Calculated properties

TiMoSi [P4/nmm] was studied in HSE06 hybrid DFT (remark: doubtful: the cell is unstable against strain in DFT), where its c11 equals 203.8 GPa, its c12 equals 256.6 GPa, its c13 equals 101.0 GPa, its c33 equals 403.3 GPa and its c44 equals 63.03 GPa.

Within HSE06 hybrid DFT, Zn4MgTe5 [#119] is found to have an electron effective mass m* of 0.13 m0.

Within GGA-PBEsol, AlAsS4 [I-4] is found to have a calculated electronic band gap of 1.43 eV.

Within SevenNet-l3i5 (machine-learned potential), GaMg2Si [#38] is found to have a mean atomic volume of 19.6 A^3/atom.

Within DD-r2SCANH, F [Cmce] (at 1 GPa) is found to have a calculated electronic band gap of 12.52 eV.

Within M05, B1 strontia (-2.4% [111] uniaxial strain, lateral dimensions fixed) is found to have a calculated minimum direct band gap of 6.124 eV. Measurements on SrO (Fm-3m) find a smallest direct gap of 5.79 eV (at X, at an unstated temperature, by optical measurements, on a single crystal).

Within PET-OMat-S+D3(BJ) (machine-learned potential), ZnCdMg2Te4 [#115] is found to have a mean atomic volume of 32.2 A^3/atom.

InPdCa2N [#123] was studied in r2SCAN meta-GGA, where its E_form equals -0.54 eV/atom.

Within MACE-MPA-0+D3(BJ) (machine-learned potential), AlSeH [#1] is found to have a lowest optical phonon frequency at Γ (imaginary shown as negative) of 53.34 cm⁻¹.

AgLiSO4 [#82] was studied in revM06, where its calculated minimum direct band gap equals 7.247 eV.

Cu3Sn4 [C2/m] was studied in r2SCAN meta-GGA, where its lowest optical phonon frequency at Γ (imaginary shown as negative) equals 62.44 cm⁻¹.

Al5AsSb4 [#160] (under 1.5 GPa) was studied in r2SCAN meta-GGA, where its lowest optical phonon frequency at Γ (imaginary shown as negative) equals 40.33 cm⁻¹.

AgNi4Nd [#216] was studied in GGA-PBEsol, where its isotropic shear modulus μ (Hill approximation) equals 67.59 GPa, its E_VRH equals 176.1 GPa, its c11 equals 221.9 GPa, its c12 equals 112.3 GPa, its c44 equals 77.74 GPa and its maximum local spin moment equals 2.963 Bohr magnetons.

MgZn2Se3 [I-4m2] (-3% biaxial strain in the (001) plane) was studied in RS-DDH, where its calculated minimum direct band gap equals 2.860 eV.

Within mBEEF, Ir3Cd [#44] is found to have a calculated electronic band gap of 0.00 eV.

Within r2SCAN meta-GGA, InV4C2Sb [#187] is found to have a mean atomic volume of 13.5 A^3/atom.